Relaxed structures from a DFT study of interstitial N in PbS (Fm-3m)

They can include metastable forms and reference structures, such as a clean host or a free molecule. Learned potentials proposed many of the starting structures, and made any amorphous part.

A periodic cell (NPb64S64, atomic moments summing to 0.7 μB), relaxed in r2SCAN+rVV10:
129
Lattice="-11.8838 0 11.8838 0 11.8838 11.8838 -11.8838 11.8838 0" pbc="T T T"
Pb -2.971 2.977 0.022
Pb -11.854 11.901 0.052
Pb -5.967 2.971 2.997
S -3.083 2.964 2.998
Pb -0.159 2.971 3.003
S -5.894 5.93 2.981
Pb -2.966 5.944 2.984
S -8.899 8.795 2.994
Pb -11.891 8.894 2.996
Pb -8.879 11.668 2.995
Pb -14.856 11.872 2.998
S -11.895 11.851 3.019
S -8.889 5.924 5.947
Pb -5.92 5.946 5.94
Pb -8.913 2.96 5.969
S -5.954 2.973 5.972
Pb -11.873 5.932 5.957
S -2.944 5.944 5.955
Pb -14.842 8.912 5.96
S -11.87 8.897 5.972
Pb -8.899 8.894 5.98
S -5.923 8.92 5.96
Pb -17.821 11.883 5.965
S -14.851 11.879 5.978
Pb -11.876 11.882 5.969
S -8.914 11.86 6.009
S -11.9 14.839 6.009
Pb -14.86 14.851 5.975
Pb -8.875 14.856 6.17
Pb -11.866 2.973 8.938
S -8.887 2.993 8.909
Pb -5.925 2.983 8.907
Pb -14.837 5.948 8.922
S -11.859 5.943 8.931
Pb -8.893 5.953 8.895
S -5.91 5.957 8.917
Pb -17.802 8.922 8.924
S -14.832 8.921 8.935
Pb -11.871 8.917 8.934
S -8.891 8.924 8.931
Pb -5.916 8.934 8.92
S -2.949 8.922 8.934
Pb -20.784 11.896 8.949
S -17.811 11.894 8.941
Pb -14.841 11.892 8.937
S -5.92 11.895 8.937
Pb -2.955 11.894 8.938
S -14.832 14.864 8.937
Pb -14.823 17.835 8.92
S -11.852 17.83 8.932
Pb -11.868 20.801 8.935
S -11.869 11.884 8.96
Pb -8.898 11.869 8.954
Pb -11.887 14.856 8.957
S -8.894 14.859 9.036
S -8.871 6.014 11.839
Pb -8.861 3.072 11.9
Pb -17.806 5.948 11.891
S -14.824 5.951 11.9
Pb -11.875 5.951 11.892
Pb -5.894 5.978 11.864
Pb -20.777 8.908 11.889
S -17.805 8.924 11.898
Pb -14.838 8.923 11.905
S -11.863 8.921 11.912
S -5.914 8.933 11.898
Pb -8.895 8.953 11.9
Pb -17.813 11.893 11.907
S -14.834 11.892 11.915
Pb -11.876 11.887 11.922
S -8.893 11.914 11.935
Pb -5.924 11.898 11.906
S -2.946 11.898 11.913
S -17.745 14.879 11.876
Pb -14.825 14.865 11.918
S -11.834 14.862 11.931
S -5.898 14.867 11.919
S -14.818 17.842 11.893
Pb -11.86 17.831 11.899
S -8.881 17.848 11.889
Pb -14.828 20.811 11.903
S -11.854 20.805 11.911
S -11.821 2.988 11.958
S -20.767 11.931 11.979
Pb -8.898 14.857 11.956
N -20.254 15.489 14.241
Pb -8.854 5.946 14.754
Pb -17.904 14.939 14.778
S -11.822 5.905 14.865
Pb -17.795 8.903 14.867
S -14.835 8.913 14.876
Pb -11.865 8.907 14.878
S -8.891 8.954 14.859
S -17.848 11.854 14.87
Pb -14.867 11.903 14.879
S -11.899 11.862 14.899
Pb -8.916 11.876 14.89
S -5.944 11.878 14.883
Pb -11.895 14.843 14.883
S -8.943 14.829 14.901
S -14.832 14.871 14.871
Pb -14.832 17.815 14.865
S -11.843 17.807 14.874
Pb -8.899 17.78 14.873
S -17.75 17.854 14.856
Pb -17.813 20.816 14.867
S -14.838 20.8 14.876
S -21.11 14.482 15.231
Pb -14.837 8.917 17.842
Pb -17.833 11.906 17.825
Pb -14.864 14.855 17.829
Pb -23.733 17.803 17.827
S -20.765 17.773 17.812
Pb -17.814 17.823 17.824
S -14.83 17.822 17.844
Pb -20.782 20.778 17.835
S -17.813 20.802 17.843
S -11.861 8.9 17.851
S -14.851 11.887 17.854
Pb -11.883 11.875 17.863
S -8.908 11.859 17.892
S -11.898 14.843 17.878
S -17.853 14.873 17.876
S -11.861 11.89 20.845
Pb -17.791 14.866 20.827
S -14.832 14.863 20.825
Pb -20.774 17.848 20.811
S -17.801 17.838 20.805
S -20.775 20.806 20.817

A periodic cell (NPb64S64, charge +2, atomic moments summing to 0.7 μB), relaxed in r2SCAN+rVV10 with forces of up to 0.16 eV/Å left:
129
Lattice="-11.8838 0 11.8838 0 11.8838 11.8838 -11.8838 11.8838 0" pbc="T T T"
S -3.061 2.978 2.979
Pb -0.253 2.969 2.956
S -5.968 5.936 2.978
Pb -8.928 5.968 2.984
Pb -11.894 8.923 2.97
S -8.905 8.895 2.961
Pb -5.931 8.894 2.971
S -11.831 11.95 2.964
S -5.978 2.977 5.935
Pb -0.006 5.945 5.946
S -2.983 5.957 5.949
Pb -14.85 8.92 5.949
S -11.874 8.936 5.934
S -5.947 8.916 5.94
Pb -17.814 11.885 5.939
S -14.849 11.894 5.933
Pb -11.876 11.918 5.932
S -8.902 11.955 5.897
Pb -8.929 2.988 5.963
Pb -11.904 5.971 5.962
S -8.925 5.975 5.973
Pb -5.942 5.952 5.957
Pb -8.911 8.925 5.95
Pb -14.875 14.868 5.978
S -11.912 14.875 5.981
Pb -8.885 14.844 6.203
Pb -11.896 2.981 8.916
S -8.904 2.963 8.925
Pb -5.933 2.969 8.892
S -11.88 5.944 8.93
S -5.951 5.943 8.919
Pb -14.856 5.951 8.915
Pb -8.917 5.956 8.922
Pb -2.975 5.951 8.918
Pb -17.813 8.904 8.907
S -14.854 8.915 8.912
Pb -11.893 8.919 8.909
S -8.911 8.916 8.912
Pb -5.931 8.913 8.914
S -2.969 8.917 8.912
Pb -0.01 8.92 8.911
S -17.82 11.878 8.902
Pb -14.844 11.88 8.903
S -11.872 11.89 8.911
Pb -8.911 11.855 8.929
S -5.942 11.887 8.909
Pb -2.968 11.879 8.91
S -14.856 14.858 8.918
Pb -11.92 14.865 8.933
S -11.886 17.837 8.93
S -8.921 14.86 9.004
Pb -20.753 14.791 11.82
S -11.857 2.971 11.943
Pb -17.823 5.943 11.881
S -14.858 5.933 11.892
Pb -11.886 5.944 11.901
Pb -5.941 5.941 11.883
S -17.828 8.902 11.886
Pb -14.85 8.905 11.873
S -11.878 8.921 11.886
Pb -8.918 8.933 11.854
S -5.95 8.906 11.89
Pb -2.974 8.912 11.874
S -20.785 11.851 11.855
Pb -17.799 11.857 11.855
S -14.844 11.877 11.88
Pb -11.886 11.884 11.873
S -8.905 11.874 11.874
Pb -5.932 11.871 11.874
S -2.967 11.887 11.885
Pb -0.008 11.879 11.872
S -17.791 14.843 11.859
S -5.941 14.848 11.897
Pb -14.833 14.852 11.875
S -11.863 14.863 11.921
Pb -8.915 14.861 11.925
Pb -2.994 14.855 11.86
S -14.86 17.825 11.896
Pb -11.901 17.835 11.886
S -8.918 17.806 11.91
S -11.882 20.802 11.889
Pb -8.916 20.771 11.87
S -8.91 5.904 11.96
N -20.31 14.281 14.324
Pb -8.904 6.223 14.844
Pb -20.744 11.816 14.791
S -17.792 11.86 14.847
S -5.922 11.887 14.847
Pb -17.767 14.793 14.797
Pb -14.875 5.98 14.863
S -11.902 5.97 14.872
S -14.855 8.918 14.854
Pb -11.922 8.938 14.854
S -8.915 9.025 14.854
Pb -14.838 11.875 14.85
S -11.865 11.913 14.854
Pb -8.921 11.929 14.862
S -14.879 14.852 14.851
Pb -11.905 14.87 14.866
S -8.949 14.884 14.887
Pb -5.981 14.868 14.864
S -17.893 17.808 14.854
Pb -14.868 17.842 14.858
S -11.914 17.855 14.872
Pb -17.797 20.82 14.856
S -14.855 20.803 14.853
Pb -14.872 23.746 14.854
S -21.148 15.271 15.233
Pb -14.852 8.921 17.834
S -11.879 8.931 17.823
Pb -17.813 11.879 17.828
S -14.848 11.903 17.821
Pb -11.889 11.888 17.831
S -8.909 11.913 17.812
S -17.879 14.854 17.816
Pb -14.863 14.865 17.835
S -20.813 17.843 17.842
Pb -17.842 17.826 17.824
S -14.868 17.83 17.826
S -17.828 20.804 17.822
S -11.909 14.874 17.853
Pb -20.795 20.821 17.863
S -11.878 11.899 20.795
Pb -8.909 11.872 20.776
Pb -17.797 14.853 20.821
S -14.857 14.857 20.801
S -17.83 17.818 20.802
Pb -20.805 17.863 20.815
S -20.795 20.797 20.795

A periodic cell (NPb64S64, charge -1), relaxed in r2SCAN+rVV10:
129
Lattice="-11.8838 0 11.8838 0 11.8838 11.8838 -11.8838 11.8838 0" pbc="T T T"
Pb -2.962 2.978 0.015
Pb -5.932 5.943 0.011
Pb -8.895 8.912 0.015
S -3.092 2.967 2.994
Pb -0.149 2.969 2.989
S -5.917 5.95 2.976
S -8.905 8.778 2.991
Pb -11.883 8.893 2.992
Pb -8.906 11.719 2.986
S -11.917 11.83 3.02
Pb -14.867 11.874 2.991
S -5.95 2.976 5.948
S -8.893 5.925 5.945
Pb -5.931 5.945 5.93
Pb -11.871 5.927 5.952
S -2.948 5.944 5.953
Pb -14.847 8.91 5.954
S -11.879 8.892 5.975
Pb -8.906 8.896 5.966
S -5.927 8.924 5.953
S -8.924 11.841 6.009
Pb -17.831 11.886 5.953
S -14.861 11.876 5.973
Pb -11.878 11.879 5.966
S -11.916 14.829 6.014
Pb -14.864 14.854 5.966
Pb -8.903 14.858 6.116
Pb -11.853 2.971 8.944
S -8.88 2.99 8.851
Pb -5.94 2.981 8.896
Pb -14.836 5.942 8.921
S -11.863 5.939 8.928
Pb -8.892 5.934 8.896
S -5.91 5.96 8.907
Pb -17.815 8.921 8.921
S -14.834 8.92 8.932
Pb -11.867 8.912 8.933
S -8.893 8.922 8.925
Pb -5.928 8.933 8.911
S -2.95 8.921 8.929
Pb -20.786 11.904 8.944
S -17.812 11.891 8.927
Pb -14.844 11.89 8.932
Pb -8.904 11.879 8.947
S -5.925 11.896 8.926
S -14.833 14.861 8.926
Pb -11.88 14.855 8.948
Pb -14.826 17.831 8.911
S -11.858 17.828 8.928
S -11.874 11.877 8.957
S -8.901 14.855 9.056
S -8.866 6.018 11.834
S -17.739 14.884 11.834
Pb -11.866 5.938 11.901
S -14.825 5.953 11.895
Pb -5.893 5.982 11.85
S -17.802 8.927 11.894
Pb -14.837 8.921 11.904
S -11.865 8.919 11.911
Pb -8.895 8.938 11.908
S -5.912 8.937 11.888
Pb -23.734 11.91 11.93
Pb -17.819 11.891 11.901
S -14.834 11.889 11.91
Pb -11.872 11.887 11.916
S -8.894 11.902 11.928
Pb -5.933 11.907 11.9
S -2.949 11.895 11.907
Pb -14.821 14.863 11.907
S -11.853 14.859 11.93
Pb -8.9 14.859 11.947
S -5.91 14.871 11.895
S -14.816 17.842 11.889
Pb -11.85 17.827 11.9
S -8.88 17.843 11.894
Pb -14.829 20.814 11.899
S -11.86 20.804 11.908
S -11.861 2.987 11.957
S -20.766 11.891 11.953
Pb -20.7 14.946 11.968
N -20.172 15.481 14.216
Pb -17.918 14.952 14.759
Pb -20.696 17.731 14.761
S -17.749 17.888 14.846
Pb -14.846 5.944 14.863
S -11.87 5.893 14.861
Pb -17.814 8.914 14.863
S -14.838 8.917 14.873
Pb -11.852 8.892 14.872
Pb -5.945 8.938 14.861
S -8.887 8.976 14.855
S -11.907 11.844 14.894
S -17.859 11.877 14.859
Pb -14.87 11.905 14.87
Pb -8.919 11.876 14.883
S -5.953 11.891 14.873
Pb -11.882 14.842 14.882
S -8.929 14.83 14.884
S -14.788 14.87 14.855
Pb -5.978 14.857 14.865
Pb -14.822 17.813 14.861
S -11.857 17.8 14.873
Pb -8.901 17.779 14.864
S -14.84 20.801 14.873
S -21.138 14.498 15.22
Pb -14.845 8.915 17.833
Pb -17.846 11.913 17.813
S -14.86 11.885 17.848
Pb -8.917 14.84 17.84
S -17.857 14.874 17.848
Pb -14.868 14.856 17.818
Pb -23.731 17.8 17.813
S -20.765 17.788 17.847
Pb -17.819 17.824 17.828
S -14.834 17.823 17.841
Pb -20.786 20.776 17.817
S -17.815 20.805 17.841
S -11.871 8.893 17.85
S -8.916 11.85 17.882
Pb -11.883 11.874 17.852
S -11.908 14.838 17.886
Pb -14.843 11.896 20.814
S -11.867 11.885 20.839
Pb -17.812 14.866 20.81
S -14.832 14.861 20.811
Pb -20.776 17.832 20.812
S -17.8 17.839 20.802
Pb -23.747 20.8 20.815
S -20.776 20.806 20.811

A periodic cell (NPb64S64, charge -1), relaxed in r2SCAN+rVV10 with forces of up to 0.27 eV/Å left:
129
Lattice="-11.8838 0 11.8838 0 11.8838 11.8838 -11.8838 11.8838 0" pbc="T T T"
S -11.904 11.869 2.933
S -2.992 2.968 2.952
Pb -0.007 2.954 2.951
S -5.95 5.931 2.966
Pb -2.977 5.944 2.967
S -8.936 8.896 2.959
Pb -5.961 8.907 2.964
Pb -8.928 11.865 2.963
S -11.909 8.916 5.806
S -5.96 2.969 5.933
Pb -2.984 2.976 5.932
S -8.927 5.931 5.942
Pb -5.948 5.945 5.942
S -2.989 5.952 5.939
Pb -8.927 8.907 5.93
S -5.949 8.91 5.943
S -14.886 11.894 5.908
Pb -11.903 11.893 5.915
S -8.937 11.873 5.933
Pb -5.956 11.879 5.935
Pb -8.928 14.843 5.947
S -11.905 14.852 5.935
Pb -0.004 5.961 5.963
Pb -11.89 8.913 8.749
S -11.928 11.93 8.85
Pb -11.898 2.992 8.928
S -8.939 2.968 8.903
Pb -5.959 2.977 8.907
Pb -8.923 5.946 8.912
Pb -14.838 5.973 8.937
S -11.884 5.995 8.905
S -5.953 5.951 8.904
Pb -2.977 5.959 8.913
S -14.915 8.944 8.862
S -8.967 8.9 8.892
Pb -5.969 8.916 8.928
S -3.016 8.937 8.872
Pb -0.029 8.931 8.901
S -17.866 11.894 8.889
Pb -14.875 11.889 8.902
Pb -8.953 11.863 8.927
S -5.984 11.887 8.899
S -14.881 14.882 8.894
Pb -11.903 14.876 8.894
S -8.935 14.852 8.907
Pb -5.957 14.857 8.912
Pb -8.928 17.833 8.931
S -11.899 17.856 8.914
S -12.249 9.274 11.523
S -14.925 11.928 11.847
S -3.031 11.922 11.85
S -11.888 2.898 11.886
Pb -14.846 2.993 11.877
Pb -8.939 2.954 11.883
S -8.854 5.877 11.902
S -14.869 5.992 11.892
S -17.967 8.916 11.868
Pb -15.025 8.909 11.883
S -5.879 8.896 11.899
Pb -2.988 8.931 11.859
S -20.841 11.866 11.871
Pb -17.859 11.892 11.872
S -8.98 11.883 11.885
Pb -5.973 11.866 11.877
Pb -0.028 11.887 11.863
Pb -11.909 12.044 11.863
S -5.956 14.85 11.873
S -17.84 14.851 11.873
Pb -14.88 14.874 11.873
Pb -8.935 14.861 11.88
S -11.912 14.994 11.863
Pb -17.808 17.844 11.887
S -8.926 17.815 11.887
Pb -5.957 17.822 11.883
S -14.86 17.854 11.877
Pb -11.895 17.873 11.878
S -11.912 20.82 11.858
Pb -8.97 20.796 11.879
Pb -11.783 6.03 11.988
Pb -9.018 8.833 11.962
N -11.259 8.272 12.509
Pb -11.806 8.83 14.75
S -14.886 8.9 14.807
Pb -5.929 8.91 14.838
S -17.841 11.873 14.839
Pb -14.847 11.862 14.822
S -11.89 11.884 14.795
Pb -8.934 11.877 14.84
S -5.958 11.879 14.834
Pb -2.983 11.88 14.83
Pb -17.827 14.841 14.848
S -8.931 14.838 14.848
Pb -5.955 14.847 14.843
S -14.871 14.851 14.841
Pb -11.895 14.86 14.84
Pb -14.844 17.832 14.847
S -11.889 17.816 14.85
Pb -8.933 17.825 14.843
S -14.856 20.795 14.818
Pb -11.896 20.796 14.805
S -11.874 5.878 14.92
S -8.863 8.887 14.911
S -20.808 14.83 14.853
Pb -20.769 17.793 14.889
S -17.822 17.81 14.859
Pb -14.843 8.918 17.801
Pb -8.936 8.909 17.842
S -14.878 11.887 17.791
Pb -11.898 11.865 17.799
S -8.942 11.878 17.816
Pb -5.962 11.883 17.812
Pb -8.933 14.849 17.82
S -17.842 14.852 17.819
Pb -14.863 14.857 17.819
S -11.904 14.851 17.818
S -20.802 17.81 17.837
Pb -17.822 17.825 17.838
S -14.866 17.829 17.824
Pb -11.891 17.823 17.816
S -17.835 20.794 17.825
Pb -14.878 20.8 17.799
S -11.876 8.896 17.888
S -11.924 11.923 20.742
Pb -14.871 11.896 20.785
Pb -8.944 11.879 20.791
S -14.875 14.883 20.784
S -17.837 17.829 20.795
S -20.841 20.795 20.805
Pb -17.859 20.799 20.782

A periodic cell (NPb27S27, charge -1), relaxed in r2SCAN+rVV10 with forces of up to 0.15 eV/Å left:
55
Lattice="8.9129 0 -8.9129 0 8.9129 -8.9129 8.9129 8.9129 0" pbc="T T T"
Pb 8.916 11.876 -14.858
S 8.938 8.906 -14.834
S 14.933 14.824 -14.848
S 11.908 11.925 -14.725
Pb 11.921 14.801 -14.605
Pb 5.972 5.93 -11.87
S 8.844 5.97 -11.876
S 11.908 8.796 -11.891
S 5.971 8.918 -11.895
Pb 8.901 8.897 -11.903
Pb 11.874 11.844 -11.864
S 14.893 11.871 -11.864
Pb 8.89 14.839 -11.857
Pb 11.865 17.78 -11.862
S 8.924 11.876 -11.849
S 11.865 14.733 -11.746
N 11.858 5.293 -9.721
Pb 11.899 3.097 -8.997
Pb 11.86 9.079 -8.978
Pb 5.965 2.988 -8.916
S 8.907 2.956 -8.865
Pb 9.051 5.931 -8.929
Pb 14.761 5.948 -8.935
Pb 3.022 5.987 -8.884
S 6.07 5.955 -8.912
S 3.001 8.883 -8.948
Pb 5.93 8.914 -8.941
S 8.918 8.946 -8.898
S 14.9 8.945 -8.927
S 6.011 11.881 -8.893
Pb 8.908 11.916 -8.911
S 8.819 14.874 -8.873
S 11.923 11.967 -8.816
S 11.91 6.335 -8.388
S 3.009 6.01 -6.077
Pb 2.966 8.896 -5.991
Pb 8.942 8.88 -5.985
Pb 14.818 8.885 -5.994
S 11.917 8.986 -5.955
Pb 5.95 11.869 -5.952
Pb 11.892 11.89 -5.966
S 5.973 2.937 -5.922
Pb 5.956 5.934 -5.944
S 8.919 5.922 -5.892
S 5.983 8.902 -5.937
S 8.937 11.858 -5.901
Pb 8.92 14.847 -5.945
S 3.003 2.778 -2.951
Pb 5.935 2.951 -2.986
Pb 2.942 5.82 -3.003
S 5.985 5.946 -2.994
Pb 5.924 8.884 -3
S 8.929 8.928 -2.954
Pb 8.908 11.867 -2.968
Pb 8.919 8.914 -0.012

A periodic cell (NPb27S27, atomic moments summing to 0.7 μB), relaxed in r2SCAN+rVV10 with forces of up to 0.40 eV/Å left:
55
Lattice="8.9129 0 -8.9129 0 8.9129 -8.9129 8.9129 8.9129 0" pbc="T T T"
Pb 11.916 11.884 -17.765
N 12.661 12.545 -14.854
Pb 12.019 14.82 -14.854
Pb 5.964 8.925 -14.842
S 8.967 8.861 -14.845
S 11.395 11.464 -14.827
Pb 14.928 11.975 -14.821
S 14.93 14.962 -14.841
Pb 5.978 5.942 -11.851
S 8.941 5.939 -11.88
Pb 2.99 8.901 -11.861
S 5.978 8.885 -11.866
Pb 8.954 8.92 -11.901
S 11.931 8.865 -11.869
S 8.922 11.877 -11.866
Pb 11.896 11.863 -11.938
Pb 8.937 14.844 -11.885
S 11.902 14.846 -11.884
S 14.885 11.849 -11.814
Pb 5.944 11.88 -11.835
S 11.897 11.848 -8.984
Pb 11.896 14.833 -8.963
S 8.928 2.992 -8.942
S 5.958 5.945 -8.892
Pb 8.927 5.939 -8.927
S 11.897 5.941 -8.91
Pb 0.033 8.922 -8.906
S 3.019 8.873 -8.89
Pb 5.969 8.918 -8.913
S 8.944 8.906 -8.898
Pb 11.899 8.888 -8.932
S 14.889 8.902 -8.891
S 5.985 11.878 -8.906
Pb 8.911 11.877 -8.932
Pb 14.857 11.879 -8.946
Pb 5.973 14.858 -8.923
S 8.933 14.871 -8.905
Pb 8.645 3 -5.984
Pb 11.859 11.823 -5.994
S 5.834 3.031 -5.888
S 3.008 5.85 -5.937
Pb 0.032 5.938 -5.944
S 8.958 5.865 -5.938
Pb 5.976 5.96 -5.926
Pb 3.029 8.676 -5.944
Pb 8.934 8.904 -5.947
S 11.922 8.93 -5.923
S 5.932 8.991 -5.921
S 9.02 11.844 -5.948
Pb 0.016 2.959 -2.957
S 5.968 5.936 -2.955
S 8.949 8.896 -2.97
S 2.979 2.941 -2.859
Pb 2.991 5.902 -2.925
Pb 5.974 8.914 -2.945

A periodic cell (NPb27S27, charge +2, atomic moments summing to 0.6 μB), relaxed in r2SCAN+rVV10 with forces of up to 0.63 eV/Å left:
55
Lattice="8.9129 0 -8.9129 0 8.9129 -8.9129 8.9129 8.9129 0" pbc="T T T"
Pb 8.894 8.943 -17.598
S 14.748 14.877 -14.977
S 11.786 11.852 -14.904
Pb 14.816 11.956 -14.903
S 8.726 8.912 -14.836
S 5.971 8.916 -12.067
Pb 14.706 8.929 -12.023
S 8.855 11.868 -11.953
S 14.797 11.876 -11.996
Pb 8.91 3.084 -11.898
S 8.861 5.851 -11.949
Pb 3.209 8.939 -11.915
Pb 8.938 8.911 -11.873
S 11.776 8.889 -11.864
Pb 11.905 11.901 -11.884
Pb 8.949 14.67 -11.859
S 11.836 14.824 -11.941
Pb 14.858 14.807 -11.902
S 15.017 8.909 -9.199
S 8.864 2.936 -8.975
S 5.898 5.955 -9.03
S 11.825 5.95 -8.966
S 8.964 8.886 -9.028
S 5.896 11.848 -9.024
S 11.839 11.856 -8.963
Pb 14.858 11.906 -8.958
S 8.867 14.835 -8.966
Pb 11.89 3.007 -8.911
Pb 8.931 5.924 -8.906
S 2.985 8.899 -8.923
Pb 5.898 8.914 -8.947
Pb 11.898 8.924 -8.911
Pb 8.925 11.902 -8.902
Pb 11.908 14.824 -8.912
S 5.851 2.941 -6.053
S 5.764 8.904 -6.114
Pb 8.778 8.93 -6.099
Pb 8.894 3.022 -5.963
Pb 5.917 5.882 -5.982
S 2.862 5.957 -5.996
S 8.804 5.972 -5.993
Pb 2.945 8.924 -5.992
Pb 14.813 8.924 -5.997
S 8.815 11.873 -6.011
Pb 11.854 5.932 -5.925
Pb 11.852 11.902 -5.95
Pb 8.902 14.802 -5.949
S 11.589 8.899 -5.802
N 8.158 8.978 -3.742
S 5.907 5.967 -3.096
S 2.918 2.94 -3.023
Pb 5.938 3.026 -3.007
Pb 2.994 5.932 -2.954
S 9.26 8.772 -2.631
Pb 5.959 5.938 -0.047

A periodic cell (NPb27S27, charge +2, net moment 1 μB), relaxed in HSE06:
55
Lattice="8.9129 0 -8.9129 0 8.9129 -8.9129 8.9129 8.9129 0" pbc="T T T"
N 12.325 11.266 -15.359
S 9.016 9.004 -14.881
S 14.787 14.826 -14.856
Pb 14.889 17.807 -14.884
S 11.533 12.282 -14.488
S 11.919 9.004 -11.979
S 8.96 5.935 -11.916
S 5.96 8.918 -11.897
Pb 8.926 8.921 -11.934
Pb 5.971 11.885 -11.881
S 8.936 11.894 -11.885
S 14.855 11.875 -11.881
Pb 14.858 14.845 -11.912
S 11.91 14.871 -11.887
Pb 11.882 17.795 -11.869
Pb 11.928 11.872 -11.632
Pb 8.888 5.929 -8.97
S 2.986 8.868 -8.951
Pb 5.984 8.867 -8.986
Pb 11.866 8.883 -8.991
Pb 8.874 11.871 -8.983
Pb 14.882 11.87 -8.962
Pb 11.859 14.873 -8.993
S 8.923 2.96 -8.897
S 5.957 5.922 -8.909
S 8.942 8.91 -8.926
S 14.854 8.915 -8.904
S 5.957 11.872 -8.928
S 8.941 14.836 -8.912
S 11.904 5.885 -8.837
S 11.882 11.85 -8.837
Pb 8.651 2.963 -6.022
Pb 5.972 5.962 -5.971
S 8.923 5.976 -5.957
Pb 11.929 6.195 -6.032
Pb 3.002 8.813 -6.023
Pb 8.858 8.879 -5.986
S 11.931 8.963 -5.994
Pb 6.042 11.817 -6.013
Pb 8.876 14.855 -5.988
Pb 2.95 3.003 -5.942
S 5.863 2.958 -5.932
S 2.949 5.902 -5.916
S 5.979 8.883 -5.939
S 8.908 11.925 -5.944
S 2.994 3 -2.989
S 5.957 5.928 -2.978
Pb 8.905 5.931 -3.019
Pb 2.962 5.955 -2.994
Pb 5.969 8.893 -2.988
S 8.948 8.939 -3.001
Pb 8.908 11.888 -3.002
Pb 2.997 2.899 -0.121
Pb 5.949 5.937 -0.051
Pb 8.88 8.889 -0.068

A periodic cell (NPb27S27, net moment 1 μB), relaxed in HSE06:
55
Lattice="8.9129 0 -8.9129 0 8.9129 -8.9129 8.9129 8.9129 0" pbc="T T T"
N 12.415 12.484 -15.486
Pb 14.774 11.995 -14.971
S 8.913 8.845 -14.784
S 14.932 14.886 -14.821
S 11.532 11.517 -14.508
Pb 8.861 8.905 -11.928
Pb 14.792 8.934 -11.948
S 11.93 14.834 -11.874
Pb 14.823 14.847 -11.916
S 8.955 5.927 -11.838
S 5.968 8.927 -11.841
S 11.91 8.895 -11.794
S 8.911 11.869 -11.792
S 14.847 11.913 -11.825
Pb 11.878 11.861 -11.688
Pb 5.906 8.917 -8.957
Pb 11.836 8.911 -8.951
Pb 11.849 14.847 -8.976
Pb 11.908 3.068 -8.925
Pb 8.867 5.931 -8.95
S 5.996 5.976 -8.877
S 11.954 6.025 -8.929
S 14.925 8.94 -8.875
Pb 17.8 8.931 -8.95
S 6.043 11.929 -8.91
Pb 8.87 11.877 -8.941
Pb 14.831 11.888 -8.938
S 8.974 14.884 -8.87
S 8.997 3.003 -8.809
S 3.037 8.937 -8.804
S 8.966 8.928 -8.84
S 11.964 11.912 -8.824
Pb 11.886 5.917 -6.062
Pb 8.719 2.936 -5.965
Pb 5.916 5.927 -5.978
Pb 2.941 8.693 -6.021
Pb 8.838 8.901 -5.977
Pb 14.8 8.913 -5.981
Pb 8.85 14.826 -5.976
S 5.828 2.946 -5.9
S 3.04 5.874 -5.926
S 8.998 5.877 -5.908
S 5.917 8.876 -5.91
S 11.892 8.861 -5.86
S 8.9 11.848 -5.859
Pb 11.826 11.829 -5.924
S 2.965 2.977 -3.001
Pb 5.895 2.958 -3.007
Pb 2.923 5.911 -2.997
Pb 8.891 5.91 -3.025
Pb 11.827 8.89 -3.015
Pb 8.873 11.863 -3.015
S 5.981 5.963 -2.944
S 8.954 8.9 -2.914
Pb 5.956 5.989 -0.093

A periodic cell (NPb27S27, charge -1), relaxed in HSE06:
55
Lattice="8.9129 0 -8.9129 0 8.9129 -8.9129 8.9129 8.9129 0" pbc="T T T"
Pb 11.954 11.952 -17.809
N 12.49 12.416 -15.577
Pb 14.738 11.961 -15.027
Pb 11.912 14.663 -14.992
S 8.925 8.838 -14.757
S 14.893 14.903 -14.836
S 11.498 11.549 -14.515
Pb 14.777 8.939 -11.96
Pb 8.869 8.903 -11.925
Pb 14.801 14.843 -11.925
S 8.938 5.94 -11.818
S 5.97 8.922 -11.847
S 11.904 8.888 -11.787
S 8.906 11.872 -11.768
S 14.847 11.916 -11.842
S 11.934 14.865 -11.788
Pb 11.86 11.887 -11.721
Pb 5.902 8.908 -8.96
S 6.08 11.934 -8.955
Pb 14.833 11.885 -8.951
Pb 8.905 0.027 -8.929
Pb 8.88 5.927 -8.93
S 6.013 5.979 -8.893
S 11.973 6.055 -8.906
Pb 11.839 8.912 -8.92
S 14.94 8.935 -8.892
Pb 8.9 11.88 -8.93
S 8.977 14.899 -8.86
Pb 11.857 14.857 -8.944
S 9.018 3.012 -8.77
S 3.051 8.945 -8.816
S 8.968 8.922 -8.826
S 11.983 11.931 -8.839
Pb 8.723 2.965 -5.953
Pb 5.899 5.934 -5.988
Pb 2.921 8.752 -5.986
Pb 8.85 8.891 -5.966
Pb 14.76 8.903 -5.986
Pb 8.872 14.817 -5.971
S 5.83 2.963 -5.919
S 2.979 5.864 -5.873
S 8.881 5.914 -5.895
S 11.923 8.839 -5.871
S 5.95 8.877 -5.919
Pb 11.822 11.825 -5.923
S 8.912 11.851 -5.84
S 2.973 2.967 -3.037
Pb 5.866 2.961 -3.036
Pb 2.915 5.899 -3.021
Pb 8.884 5.918 -3.029
S 5.982 5.973 -2.951
Pb 11.826 8.894 -3.042
Pb 8.873 11.871 -3.027
S 8.937 8.901 -2.89
Pb 5.949 5.993 -0.086
